Relaxed structures from a DFT study of vanadium (V, which isn't a vacancy) on Si's site in Si3N4 (P31c)

They can include metastable forms and reference structures, such as a clean host or a free molecule. Learned potentials proposed many of the starting structures, and made any amorphous part.

A periodic cell (N48Si35V, charge -3, net moment 2 μB), relaxed in HSE06 with forces of up to 0.12 eV/Å left:
84
Lattice="3.8763 -6.7139 5.6197 -7.7525 0 5.6197 -3.8763 -6.7139 -5.6197" pbc="T T T"
Si -5.457 -6.976 -3.978
N -3.709 -6.87 -3.995
Si -3.519 -5.181 -3.941
N -2.617 -8.894 -2.569
N -2.609 -4.581 -2.604
N -6.414 -6.805 -2.504
N -1.685 -11.247 -1.37
N -5.009 -9.316 -1.28
N -1.032 -6.362 -1.266
N -5.581 -4.338 -1.312
N -1.155 -2.612 -1.268
Si -3.533 -8.375 -1.168
N -3.894 -6.653 -1.221
N -8.802 -6.374 -1.247
Si -5.527 -6.067 -1.206
Si -2.571 -5.545 -1.154
Si -6.136 -9.572 0.002
Si -7.939 -7.245 -0.012
Si -0.257 -7.237 0.039
Si -5.26 -3.259 -0.032
Si -2.306 -2.794 0.049
N -2.685 -8.679 0.214
N -6.314 -6.686 0.222
N -2.669 -4.515 0.222
V -1.318 -10.153 0.319
N -8.712 -7.062 1.546
N -1.073 -6.944 1.55
N -5.046 -4.063 1.518
N -1.678 -2.214 1.546
N -5.57 -8.993 1.551
Si -5.488 -7.251 1.644
Si -3.559 -4.973 1.641
N -1.327 -11.767 1.677
Si -10.21 -7.953 1.652
Si -2.57 -7.851 1.659
N -3.883 -6.651 1.675
N -3.843 -11.158 2.494
N -7.749 -4.469 2.5
N -0.011 -4.457 2.481
Si -2.16 -10.454 2.607
Si -4.091 -12.832 2.834
Si -5.166 -10.128 2.828
Si -7.969 -6.159 2.829
Si -0.241 -6.138 2.811
Si 1.585 -3.866 2.843
Si -6.177 -3.81 2.792
Si -9.095 -3.419 2.813
Si -1.341 -3.369 2.78
N -6.475 -11.298 3.028
N 1.363 -6.778 3.001
N -6.326 -6.668 3.042
N -2.631 -4.547 3.03
N -6.548 -2.13 3.028
N -2.798 -8.773 3.079
N -5.539 -4.377 4.312
N -5.062 -9.331 4.384
N -1.044 -6.379 4.354
Si 2.221 -6.186 4.396
Si -2.568 -5.555 4.446
Si -6.473 -12.286 4.46
Si -3.61 -8.383 4.487
N -3.896 -6.664 4.513
Si -5.517 -6.104 4.469
Si -7.425 -1.711 4.471
N -0.035 -8.942 5.313
N -3.837 -2.219 5.295
N -7.717 -8.858 5.371
Si -6.23 -9.575 5.644
Si -0.244 -7.263 5.624
Si -5.165 -3.281 5.597
N 1.406 -6.837 5.754
N -2.665 -4.543 5.84
N -6.446 -2.158 5.81
N -6.619 -11.271 5.854
N -2.646 -8.793 5.859
N -6.347 -6.647 5.861
N -5.514 -9.017 7.144
N -5.021 -4.081 7.135
Si -5.523 -7.279 7.246
N -1.043 -6.982 7.164
Si -2.564 -7.808 7.275
N -3.886 -6.687 7.289
Si -3.551 -4.985 7.276
N -3.875 -6.74 10.071

A periodic cell (N48Si35V, charge -5, net moment 2 μB), relaxed in HSE06 with forces of up to 0.14 eV/Å left:
84
Lattice="3.8763 -6.7139 5.6197 -7.7525 0 5.6197 -3.8763 -6.7139 -5.6197" pbc="T T T"
N -3.938 -6.688 -3.985
N -2.868 -8.793 -2.663
N -6.438 -6.678 -2.578
N -2.624 -4.631 -2.586
N -1.186 -2.686 -1.26
N -5.103 -9.335 -1.241
N -3.949 -6.684 -1.166
N -8.826 -6.41 -1.22
N -1.058 -6.391 -1.242
Si -5.588 -6.135 -1.189
Si -2.608 -5.595 -1.156
N -5.611 -4.395 -1.227
Si -3.599 -8.412 -1.145
V -1.346 -10.366 -0.494
Si -6.244 -9.637 0.039
Si -8.027 -7.256 0.007
Si -0.233 -7.311 0.017
Si -5.273 -3.283 0.025
Si -2.348 -2.862 0.021
N -2.666 -8.748 0.188
N -6.366 -6.741 0.243
N -2.713 -4.572 0.239
Si 0.295 -11.703 1.606
N -1.072 -10.769 1.606
N -5.597 -9.035 1.563
Si -2.554 -7.859 1.594
Si -10.401 -7.821 1.604
N -8.822 -7.048 1.565
N -1.03 -7.013 1.557
N -5.066 -4.1 1.554
N -1.763 -2.316 1.571
Si -5.529 -7.297 1.656
N -3.903 -6.712 1.681
Si -3.588 -5.022 1.671
Si -1.714 -0.549 1.666
N -3.695 -11.126 2.43
N -7.777 -4.497 2.498
N -0.1 -4.469 2.472
Si -4.311 -12.725 2.808
N -5.938 -11.676 2.785
Si -2.172 -10.491 2.794
Si -5.073 -10.184 2.769
Si -8.027 -6.181 2.836
Si -0.233 -6.141 2.845
Si -6.217 -3.837 2.821
Si -9.133 -3.454 2.805
Si -1.399 -3.435 2.843
Si 1.49 -3.805 2.936
N -2.634 -8.807 3.044
N -6.359 -6.681 3.045
N -6.595 -2.167 3.018
N 1.403 -6.647 3.071
N -2.692 -4.596 3.072
N -7.995 -11.318 3.684
N -4.995 -9.375 4.327
N -5.593 -4.4 4.338
Si -6.605 -12.227 4.385
Si -3.564 -8.417 4.444
N -1.072 -6.396 4.378
N -3.91 -6.721 4.481
Si -5.538 -6.133 4.492
Si 2.301 -5.922 4.518
Si -2.61 -5.567 4.535
Si -7.478 -1.732 4.467
N -7.654 -8.876 5.199
N -0.058 -8.986 5.284
N -3.918 -2.234 5.35
Si -6.202 -9.6 5.611
Si -0.237 -7.288 5.632
Si -5.257 -3.293 5.657
N 1.393 -6.88 5.82
N -6.531 -2.136 5.826
N -6.427 -11.294 5.888
N -2.667 -8.829 5.857
N -6.353 -6.674 5.885
N -2.803 -4.562 5.892
N -1.044 -7.083 7.148
N -5.18 -4.084 7.141
N -5.575 -9.008 7.168
Si -2.605 -7.81 7.277
Si -5.534 -7.253 7.314
N -3.909 -6.698 7.317
Si -3.702 -4.935 7.623
N -3.897 -6.825 10.163

A periodic cell (N48Si35V, charge -2, net moment 1 μB), relaxed in HSE06 with forces of up to 0.12 eV/Å left:
84
Lattice="3.8763 -6.7139 5.6197 -7.7525 0 5.6197 -3.8763 -6.7139 -5.6197" pbc="T T T"
N -3.885 -6.736 -3.988
N -2.722 -8.864 -2.638
N -6.351 -6.706 -2.568
N -2.569 -4.647 -2.616
N -5.033 -9.344 -1.284
N -8.795 -6.385 -1.257
N -1.022 -6.377 -1.263
N -1.16 -2.64 -1.274
N -3.887 -6.704 -1.185
Si -5.513 -6.13 -1.153
Si -2.563 -5.593 -1.173
N -5.666 -4.404 -1.16
Si -3.529 -8.434 -1.143
V -1.116 -10.24 -0.02
Si -6.17 -9.591 -0.002
Si -7.978 -7.254 0.007
Si -0.218 -7.249 0.013
Si -5.246 -3.262 0.038
Si -2.319 -2.883 0.001
N -2.65 -8.801 0.217
N -6.332 -6.751 0.234
N -2.694 -4.569 0.213
N -5.584 -9.023 1.547
N -8.784 -7.021 1.539
N -1.046 -7.018 1.535
N -1.709 -2.311 1.534
Si -2.565 -7.869 1.601
Si -10.326 -7.838 1.631
Si -3.565 -5.017 1.65
N -5.024 -4.075 1.558
Si -1.645 -0.57 1.649
Si 0.257 -11.739 1.658
Si -5.505 -7.288 1.662
N -3.886 -6.704 1.669
N -1.111 -10.822 1.838
N -0.049 -4.504 2.412
N -3.879 -11.18 2.525
N -7.737 -4.475 2.485
Si 1.516 -3.833 2.709
Si -4.103 -12.858 2.829
Si -5.222 -10.149 2.822
Si -7.987 -6.155 2.824
Si -0.223 -6.191 2.809
Si -6.18 -3.821 2.806
Si -9.096 -3.451 2.8
Si -1.349 -3.444 2.803
Si -2.316 -10.512 2.9
N -6.505 -11.31 3.023
N -2.688 -8.82 3.049
N -6.335 -6.676 3.044
N -2.644 -4.587 3.036
N -6.551 -2.137 3.022
N 1.366 -6.82 3.061
N 2.153 -4.515 4.07
N -5.56 -4.383 4.324
N -4.995 -9.344 4.351
N -1.039 -6.393 4.354
Si -7.446 -1.706 4.446
Si -6.472 -12.295 4.46
Si -3.56 -8.39 4.459
N -3.887 -6.692 4.479
Si -5.518 -6.116 4.478
Si 2.253 -6.116 4.46
Si -2.566 -5.576 4.456
N -7.617 -8.827 5.227
N -0.019 -8.951 5.321
N -3.864 -2.217 5.283
Si -6.168 -9.564 5.614
Si -0.234 -7.26 5.627
Si -5.209 -3.25 5.58
N -6.616 -11.246 5.822
N 1.402 -6.749 5.846
N -2.677 -4.561 5.841
N -6.49 -2.105 5.813
N -2.627 -8.788 5.855
N -6.33 -6.641 5.889
N -5.518 -9.029 7.146
N -5.044 -4.068 7.083
N -1.037 -7.002 7.169
Si -2.576 -7.807 7.277
Si -5.53 -7.289 7.286
N -3.894 -6.691 7.285
Si -3.589 -4.987 7.268
N -3.87 -6.74 10.061

A periodic cell (N48Si35V, charge -2, net moment 3 μB), relaxed in HSE06 with forces of up to 0.12 eV/Å left:
84
Lattice="3.8763 -6.7139 5.6197 -7.7525 0 5.6197 -3.8763 -6.7139 -5.6197" pbc="T T T"
N -3.865 -6.75 -3.987
N -2.701 -8.879 -2.613
N -6.364 -6.725 -2.56
N -2.579 -4.615 -2.605
N -5.034 -9.336 -1.283
N -1.024 -6.343 -1.263
N -1.156 -2.638 -1.274
N -3.898 -6.684 -1.201
N -8.81 -6.387 -1.249
Si -5.523 -6.123 -1.156
Si -2.57 -5.579 -1.166
N -5.671 -4.397 -1.176
Si -3.541 -8.412 -1.149
V -1.136 -10.083 -0.05
Si -6.171 -9.589 -0.001
Si -7.981 -7.254 0.011
Si -0.199 -7.196 0.007
Si -5.248 -3.264 0.03
Si -2.313 -2.878 0.007
N -2.676 -8.724 0.218
N -6.335 -6.745 0.236
N -2.695 -4.563 0.221
N -5.587 -9.022 1.55
N -8.78 -7.022 1.548
N -1.048 -6.992 1.529
N -1.694 -2.315 1.538
Si -10.312 -7.859 1.646
Si -2.567 -7.841 1.611
N -5.025 -4.066 1.556
Si 0.274 -11.747 1.687
Si -5.505 -7.285 1.663
N -3.892 -6.688 1.684
Si -3.566 -5.006 1.657
Si -1.635 -0.568 1.658
N -1.189 -10.998 1.77
N -0.028 -4.503 2.44
N -3.897 -11.194 2.516
N -7.734 -4.47 2.483
Si -4.112 -12.867 2.835
Si -5.225 -10.156 2.817
Si -0.23 -6.189 2.811
Si -7.981 -6.15 2.827
Si 1.547 -3.861 2.777
Si -6.175 -3.817 2.809
Si -9.087 -3.439 2.795
Si -1.337 -3.447 2.809
Si -2.322 -10.546 2.86
N -6.514 -11.311 3.025
N -2.663 -8.838 3.032
N 1.343 -6.88 3.034
N -6.33 -6.667 3.045
N -2.635 -4.589 3.04
N -6.554 -2.135 3.025
N 2.14 -4.599 4.133
N -4.976 -9.368 4.347
N -5.545 -4.375 4.326
Si -3.545 -8.407 4.445
N -1.036 -6.401 4.358
Si 2.204 -6.216 4.402
Si -6.493 -12.293 4.459
N -3.88 -6.705 4.476
Si -5.506 -6.107 4.474
Si -2.562 -5.582 4.46
Si -7.439 -1.712 4.457
N -7.546 -8.728 5.151
N -0.017 -8.956 5.324
N -3.865 -2.217 5.292
Si -6.171 -9.556 5.593
Si -0.234 -7.267 5.635
Si -5.204 -3.256 5.6
N -6.663 -11.239 5.816
N 1.416 -6.783 5.84
N -2.679 -4.562 5.841
N -6.486 -2.113 5.821
N -2.624 -8.79 5.851
N -6.318 -6.574 5.905
N -5.505 -9.033 7.123
N -5.037 -4.059 7.113
N -1.04 -7.01 7.172
Si -2.577 -7.812 7.275
Si -5.525 -7.295 7.257
N -3.894 -6.693 7.289
Si -3.59 -4.988 7.271
N -3.889 -6.75 10.075

A periodic cell (N48Si35V, charge -4, net moment 1 μB), relaxed in HSE06 with forces of up to 0.11 eV/Å left:
84
Lattice="3.8763 -6.7139 5.6197 -7.7525 0 5.6197 -3.8763 -6.7139 -5.6197" pbc="T T T"
Si -5.452 -6.957 -3.975
N -3.708 -6.784 -3.999
N -2.634 -8.876 -2.583
N -2.607 -4.581 -2.583
N -6.426 -6.856 -2.479
N -1.694 -11.231 -1.356
N -5.004 -9.325 -1.271
N -8.804 -6.4 -1.256
N -1.028 -6.356 -1.264
N -5.589 -4.358 -1.304
N -1.149 -2.612 -1.266
Si -3.519 -8.385 -1.154
N -3.892 -6.665 -1.204
Si -5.528 -6.085 -1.209
Si -2.572 -5.55 -1.158
Si -6.134 -9.576 0.007
Si -7.938 -7.25 -0.01
Si -0.248 -7.243 0.026
Si -5.265 -3.274 -0.036
Si -2.303 -2.79 0.05
N -2.668 -8.705 0.219
N -6.312 -6.694 0.229
N -2.665 -4.519 0.227
V -1.21 -10.185 0.374
N -8.702 -7.063 1.548
N -1.064 -6.95 1.543
N -5.046 -4.067 1.524
N -1.667 -2.222 1.547
N -5.572 -8.997 1.558
Si -5.485 -7.253 1.649
Si -3.556 -4.977 1.64
N -1.452 -11.855 1.69
Si 0.247 -11.709 1.686
Si -10.24 -7.892 1.652
Si -2.561 -7.865 1.651
N -3.878 -6.655 1.676
N -3.851 -11.163 2.518
N -7.752 -4.461 2.503
N -0.007 -4.456 2.482
Si -2.142 -10.464 2.581
Si -4.08 -12.843 2.839
Si -5.167 -10.134 2.84
Si -7.974 -6.152 2.827
Si -0.234 -6.139 2.803
Si -6.181 -3.808 2.796
Si -9.112 -3.419 2.817
Si -1.335 -3.368 2.783
Si 1.586 -3.849 2.854
N -6.477 -11.306 3.021
N 1.372 -6.767 2.993
N -6.321 -6.653 3.041
N -2.627 -4.549 3.032
N -6.544 -2.126 3.027
N -2.798 -8.774 3.073
N -1.039 -6.383 4.347
N -5.544 -4.368 4.321
N -5.06 -9.329 4.389
Si 2.222 -6.173 4.395
Si -2.563 -5.559 4.444
Si -6.467 -12.296 4.454
Si -3.61 -8.389 4.479
N -3.894 -6.663 4.51
Si -5.514 -6.098 4.471
Si -7.427 -1.703 4.469
N -0.04 -8.958 5.314
N -7.695 -8.836 5.295
N -3.836 -2.226 5.302
Si -6.247 -9.584 5.648
Si -0.237 -7.277 5.615
Si -5.177 -3.268 5.61
N 1.418 -6.887 5.726
N -6.606 -11.281 5.817
N -2.663 -4.548 5.838
N -6.45 -2.134 5.815
N -2.645 -8.797 5.855
N -6.341 -6.633 5.864
N -5.509 -9.015 7.142
N -5.022 -4.077 7.14
Si -5.52 -7.282 7.24
N -1.035 -6.987 7.157
Si -2.559 -7.809 7.269
N -3.882 -6.689 7.279
Si -3.553 -4.986 7.274
N -3.879 -6.737 10.051

A periodic cell (N48Si35V, charge -4, net moment 3 μB), relaxed in HSE06 with forces of up to 0.19 eV/Å left:
84
Lattice="3.8763 -6.7139 5.6197 -7.7525 0 5.6197 -3.8763 -6.7139 -5.6197" pbc="T T T"
Si -5.451 -6.955 -3.969
N -3.693 -6.856 -4.007
N -2.624 -8.891 -2.579
N -2.614 -4.582 -2.603
N -6.43 -6.842 -2.485
N -1.647 -11.249 -1.398
N -5.005 -9.32 -1.28
N -1.032 -6.339 -1.266
N -5.593 -4.346 -1.283
N -1.159 -2.616 -1.269
Si -3.525 -8.375 -1.165
N -3.897 -6.651 -1.232
N -8.806 -6.386 -1.244
Si -5.531 -6.072 -1.21
Si -2.574 -5.544 -1.157
Si -6.127 -9.574 0.006
Si -0.254 -7.265 0.009
Si -7.933 -7.249 -0.014
Si -5.268 -3.258 -0.022
Si -2.31 -2.789 0.053
N -2.696 -8.667 0.213
N -6.308 -6.693 0.226
N -2.671 -4.513 0.222
V -1.3 -10.191 0.387
N -8.701 -7.069 1.546
N -1.06 -6.96 1.539
N -5.044 -4.058 1.529
N -1.672 -2.219 1.548
N -5.573 -8.994 1.558
Si -10.208 -7.945 1.649
Si -5.479 -7.251 1.65
Si -3.558 -4.974 1.641
Si 0.331 -11.86 1.676
N -1.36 -11.833 1.708
Si -2.558 -7.871 1.662
N -3.877 -6.648 1.679
N -3.842 -11.162 2.519
N -7.755 -4.463 2.493
N -0.002 -4.462 2.483
Si -2.132 -10.44 2.622
Si -4.086 -12.831 2.844
Si -5.154 -10.126 2.842
Si -7.972 -6.155 2.829
Si -0.236 -6.147 2.8
Si 1.598 -3.861 2.847
Si -6.185 -3.807 2.792
Si -9.112 -3.415 2.803
Si -1.332 -3.372 2.779
N -6.466 -11.306 3.026
N 1.364 -6.785 3.002
N -6.32 -6.647 3.039
N -2.627 -4.548 3.03
N -6.55 -2.126 3.028
N -2.835 -8.751 3.094
N -1.043 -6.379 4.349
N -5.544 -4.369 4.312
N -5.061 -9.34 4.4
Si 2.223 -6.177 4.393
Si -2.566 -5.556 4.444
Si -6.475 -12.289 4.463
Si -3.628 -8.378 4.5
N -3.902 -6.652 4.528
Si -5.521 -6.097 4.476
Si -7.429 -1.711 4.471
N -7.694 -8.828 5.207
N -0.042 -8.944 5.32
N -3.83 -2.223 5.294
Si -6.274 -9.57 5.628
Si -0.24 -7.262 5.622
Si -5.163 -3.276 5.595
N 1.412 -6.855 5.745
N -2.657 -4.545 5.84
N -6.443 -2.155 5.806
N -6.608 -11.282 5.852
N -2.651 -8.787 5.869
N -6.351 -6.63 5.867
N -5.539 -9.013 7.137
N -5.015 -4.074 7.127
Si -5.531 -7.279 7.241
N -1.042 -6.977 7.163
Si -2.564 -7.8 7.279
N -3.889 -6.685 7.292
Si -3.549 -4.982 7.279
N -3.876 -6.745 10.068

A periodic cell (N48Si35V, charge +1), relaxed in DD-RSH-CAM:
84
Lattice="3.8763 -6.7139 5.6197 -7.7525 0 5.6197 -3.8763 -6.7139 -5.6197" pbc="T T T"
N -3.878 -6.722 -3.977
N -2.671 -8.859 -2.607
N -6.325 -6.668 -2.599
N -2.611 -4.609 -2.603
N -1.679 -11.158 -1.328
N -5.032 -9.339 -1.275
N -8.785 -6.398 -1.266
N -1.031 -6.401 -1.276
N -5.57 -4.402 -1.25
N -1.163 -2.618 -1.273
Si -3.581 -8.412 -1.208
N -3.872 -6.716 -1.169
Si -5.509 -6.137 -1.161
Si -2.561 -5.586 -1.166
V -1.32 -10.011 0.008
Si -6.182 -9.598 0.006
Si -7.976 -7.263 0.006
Si -0.212 -7.197 0.01
Si -5.223 -3.27 0.019
Si -2.308 -2.886 0.006
N -2.616 -8.823 0.212
N -6.326 -6.753 0.214
N -2.685 -4.572 0.211
N -5.55 -9.028 1.532
N -8.785 -7.007 1.533
N -1.032 -7.015 1.533
N -5.036 -4.096 1.54
N -1.686 -2.318 1.538
N -1.162 -10.83 1.592
Si -10.306 -7.837 1.629
Si -5.508 -7.293 1.644
N -3.876 -6.714 1.644
Si -3.565 -5.009 1.642
Si -1.635 -0.586 1.643
Si 0.336 -11.753 1.654
Si -2.559 -7.816 1.678
N -3.885 -11.191 2.524
N -7.751 -4.474 2.516
N -0.003 -4.486 2.514
Si -4.103 -12.878 2.819
Si -5.232 -10.155 2.811
Si -7.973 -6.156 2.81
Si -0.228 -6.168 2.824
Si -6.18 -3.826 2.812
Si 1.561 -3.829 2.765
Si -9.091 -3.436 2.818
Si -1.352 -3.447 2.811
Si -2.338 -10.545 2.868
N -6.506 -11.319 3.016
N -2.683 -8.855 3.031
N -6.329 -6.681 3.024
N 1.409 -6.712 3.015
N -2.617 -4.614 3.019
N -6.561 -2.144 3.019
N -5.034 -9.338 4.346
N -1.031 -6.414 4.348
N -5.557 -4.395 4.337
Si -6.449 -12.312 4.434
Si 2.243 -6.199 4.434
Si -5.499 -6.124 4.444
Si -7.435 -1.713 4.449
Si -3.564 -8.407 4.463
N -3.876 -6.712 4.454
Si -2.559 -5.591 4.452
N -0.001 -8.952 5.333
N -7.718 -8.893 5.315
N -3.872 -2.231 5.326
Si -6.154 -9.6 5.626
Si -0.231 -7.271 5.63
Si -5.215 -3.271 5.611
N -6.637 -11.264 5.804
N -2.619 -8.815 5.835
N 1.421 -6.753 5.831
N -6.32 -6.717 5.838
N -2.68 -4.569 5.827
N -6.491 -2.109 5.828
N -5.562 -9.031 7.15
N -5.036 -4.098 7.138
N -1.03 -7.016 7.161
Si -3.562 -5.014 7.25
Si -2.561 -7.834 7.265
Si -5.502 -7.292 7.254
N -3.877 -6.712 7.264
N -3.876 -6.727 10.068

A periodic cell (N48Si35V, net moment 1 μB), relaxed in DD-RSH-CAM:
84
Lattice="3.8763 -6.7139 5.6197 -7.7525 0 5.6197 -3.8763 -6.7139 -5.6197" pbc="T T T"
N -3.876 -6.725 -3.974
N -2.682 -8.871 -2.604
N -6.337 -6.677 -2.59
N -2.603 -4.609 -2.6
N -1.715 -11.217 -1.381
N -5.032 -9.336 -1.272
N -8.797 -6.391 -1.256
N -1.029 -6.379 -1.27
N -1.164 -2.623 -1.269
Si -3.559 -8.413 -1.174
N -3.88 -6.706 -1.176
Si -5.512 -6.133 -1.159
Si -2.566 -5.582 -1.163
N -5.595 -4.399 -1.233
V -1.243 -10.029 -0.025
Si -6.18 -9.593 0.006
Si -7.982 -7.26 0.012
Si -0.212 -7.193 0.015
Si -5.23 -3.269 0.022
Si -2.312 -2.882 0.012
N -2.616 -8.781 0.211
N -6.333 -6.751 0.22
N -2.692 -4.567 0.216
N -5.564 -9.024 1.541
N -8.787 -7.01 1.543
N -1.042 -7.006 1.535
N -5.037 -4.088 1.546
N -1.691 -2.316 1.543
N -1.171 -10.861 1.637
Si -10.313 -7.843 1.642
Si -2.567 -7.83 1.646
Si -5.51 -7.288 1.65
Si -3.568 -5.008 1.648
Si -1.636 -0.58 1.646
Si 0.303 -11.74 1.672
N -3.885 -6.705 1.657
N -3.89 -11.191 2.529
N -7.749 -4.47 2.511
N -0.021 -4.493 2.486
Si -4.109 -12.872 2.828
Si -5.231 -10.153 2.816
Si -7.977 -6.151 2.818
Si -0.235 -6.174 2.82
Si 1.546 -3.85 2.777
Si -6.181 -3.821 2.813
Si -9.092 -3.435 2.817
Si -1.349 -3.445 2.815
Si -2.33 -10.545 2.858
N -6.509 -11.316 3.019
N -2.682 -8.85 3.029
N 1.385 -6.758 3.015
N -6.332 -6.673 3.031
N -2.626 -4.604 3.028
N -6.563 -2.14 3.021
N -5.02 -9.341 4.349
N -5.556 -4.386 4.336
Si -6.469 -12.305 4.443
N -1.034 -6.408 4.355
Si 2.227 -6.197 4.417
Si -3.557 -8.406 4.456
N -3.878 -6.708 4.46
Si -5.501 -6.117 4.453
Si -2.562 -5.585 4.456
Si -7.439 -1.711 4.454
N -0.008 -8.952 5.335
N -7.666 -8.838 5.28
N -3.874 -2.227 5.325
Si -6.158 -9.581 5.622
Si -0.231 -7.269 5.634
Si -5.217 -3.267 5.614
N -6.67 -11.246 5.804
N -2.619 -8.806 5.839
N 1.421 -6.766 5.83
N -2.685 -4.564 5.832
N -6.491 -2.106 5.829
N -6.319 -6.68 5.853
N -5.544 -9.03 7.146
N -5.044 -4.093 7.133
N -1.033 -7.013 7.167
Si -2.566 -7.826 7.268
Si -5.509 -7.29 7.255
N -3.882 -6.706 7.272
Si -3.574 -5.005 7.257
N -3.884 -6.735 10.069

A periodic cell (N48Si35V, charge -1, net moment 2 μB), relaxed in DD-RSH-CAM:
84
Lattice="3.8763 -6.7139 5.6197 -7.7525 0 5.6197 -3.8763 -6.7139 -5.6197" pbc="T T T"
N -3.866 -6.737 -3.979
N -2.694 -8.882 -2.61
N -6.341 -6.689 -2.585
N -2.575 -4.623 -2.602
N -1.699 -11.268 -1.46
N -5.039 -9.335 -1.282
N -8.798 -6.388 -1.253
N -1.02 -6.372 -1.265
N -1.155 -2.633 -1.272
Si -3.555 -8.412 -1.158
N -3.885 -6.693 -1.193
Si -5.513 -6.127 -1.16
Si -2.558 -5.587 -1.163
N -5.624 -4.397 -1.203
V -1.215 -10.085 -0.035
Si -6.174 -9.592 0.002
Si -7.98 -7.259 0.012
Si -0.203 -7.216 0.012
Si -5.232 -3.266 0.027
Si -2.309 -2.883 0.008
N -2.672 -8.755 0.215
N -6.331 -6.753 0.221
N -2.692 -4.566 0.215
N -5.576 -9.025 1.546
N -8.781 -7.019 1.546
N -1.047 -7.005 1.529
N -1.689 -2.315 1.538
Si -10.31 -7.855 1.645
Si -2.575 -7.838 1.615
Si -3.565 -5.009 1.65
N -5.027 -4.077 1.551
Si -1.63 -0.575 1.644
Si 0.294 -11.744 1.689
N -1.151 -10.897 1.718
Si -5.508 -7.288 1.653
N -3.891 -6.695 1.666
N -3.881 -11.188 2.529
N -7.737 -4.474 2.504
N -0.025 -4.503 2.465
Si -4.104 -12.864 2.83
Si -5.22 -10.155 2.818
Si -7.976 -6.153 2.825
Si -0.235 -6.186 2.808
Si 1.546 -3.863 2.764
Si -6.175 -3.822 2.81
Si -9.083 -3.442 2.807
Si -1.341 -3.447 2.811
Si -2.311 -10.537 2.864
N -6.499 -11.321 3.016
N -2.677 -8.841 3.027
N 1.367 -6.813 3.012
N -6.328 -6.67 3.034
N -2.624 -4.602 3.028
N -6.557 -2.141 3.019
N -5.548 -4.384 4.328
Si -6.478 -12.303 4.447
N -4.996 -9.355 4.351
Si -3.548 -8.406 4.449
N -1.03 -6.406 4.354
Si 2.225 -6.209 4.39
N -3.874 -6.706 4.464
Si -5.499 -6.116 4.459
Si -2.558 -5.585 4.453
Si -7.433 -1.716 4.453
N -0.006 -8.953 5.334
N -7.615 -8.812 5.253
N -3.868 -2.224 5.313
Si -6.164 -9.573 5.611
Si -0.226 -7.267 5.633
Si -5.208 -3.264 5.603
N -6.682 -11.248 5.805
N -2.613 -8.795 5.842
N 1.427 -6.771 5.822
N -2.682 -4.563 5.83
N -6.482 -2.109 5.823
N -6.313 -6.648 5.867
N -5.517 -9.038 7.136
N -5.04 -4.084 7.113
Si -5.511 -7.299 7.249
N -1.03 -7.009 7.168
Si -2.565 -7.819 7.269
N -3.883 -6.702 7.276
Si -3.577 -4.999 7.259
N -3.882 -6.749 10.064

A periodic cell (N48Si35V, charge -2, net moment 3 μB), relaxed in DD-RSH-CAM with forces of up to 0.15 eV/Å left:
84
Lattice="3.8763 -6.7139 5.6197 -7.7525 0 5.6197 -3.8763 -6.7139 -5.6197" pbc="T T T"
N -3.856 -6.755 -3.99
N -2.711 -8.89 -2.622
N -6.36 -6.716 -2.57
N -2.569 -4.622 -2.606
N -5.038 -9.337 -1.284
N -1.016 -6.347 -1.26
N -1.155 -2.638 -1.27
Si -3.545 -8.409 -1.157
N -3.895 -6.68 -1.209
N -8.81 -6.391 -1.245
Si -5.519 -6.121 -1.162
Si -2.561 -5.582 -1.167
N -5.664 -4.395 -1.172
V -1.144 -10.089 -0.042
Si -6.17 -9.589 0.002
Si -7.978 -7.259 0.014
Si -0.188 -7.208 0.005
Si -5.242 -3.267 0.036
Si -2.313 -2.88 0.011
N -2.681 -8.712 0.205
N -6.331 -6.752 0.226
N -2.698 -4.563 0.216
N -1.041 -7.001 1.528
N -1.691 -2.312 1.539
N -5.581 -9.025 1.552
Si -10.307 -7.865 1.645
Si -2.569 -7.838 1.598
N -8.776 -7.022 1.551
N -5.023 -4.068 1.561
Si -1.629 -0.566 1.649
Si 0.276 -11.753 1.696
Si -5.505 -7.285 1.657
N -3.893 -6.687 1.678
Si -3.564 -5.006 1.654
N -1.183 -11.013 1.786
N -0.033 -4.507 2.444
N -3.889 -11.196 2.531
N -7.731 -4.472 2.495
Si -4.112 -12.866 2.839
Si -5.218 -10.159 2.821
Si -7.974 -6.151 2.831
Si -0.224 -6.191 2.806
Si 1.544 -3.873 2.777
Si -6.174 -3.82 2.812
Si -9.082 -3.443 2.8
Si -1.334 -3.447 2.807
Si -2.315 -10.55 2.865
N -6.504 -11.317 3.019
N -2.666 -8.841 3.02
N 1.349 -6.876 3.019
N -6.321 -6.657 3.037
N -2.623 -4.598 3.033
N -6.558 -2.139 3.017
N 2.136 -4.609 4.126
N -4.967 -9.371 4.348
N -5.541 -4.378 4.326
Si -3.539 -8.409 4.439
N -1.03 -6.407 4.355
Si 2.208 -6.219 4.384
Si -6.494 -12.295 4.456
N -3.869 -6.707 4.467
Si -5.496 -6.11 4.471
Si -2.555 -5.583 4.457
Si -7.434 -1.717 4.453
N -7.531 -8.728 5.142
N -0.014 -8.958 5.333
N -3.864 -2.22 5.305
Si -6.165 -9.55 5.591
Si -0.229 -7.271 5.635
Si -5.201 -3.261 5.601
N -6.682 -11.234 5.812
N -2.613 -8.786 5.843
N 1.422 -6.792 5.824
N -2.682 -4.561 5.837
N -6.475 -2.111 5.816
N -6.306 -6.585 5.895
N -5.505 -9.039 7.128
N -5.039 -4.067 7.111
Si -5.518 -7.299 7.249
N -1.035 -7.008 7.171
Si -2.571 -7.813 7.27
N -3.887 -6.697 7.282
Si -3.589 -4.991 7.267
N -3.886 -6.756 10.068
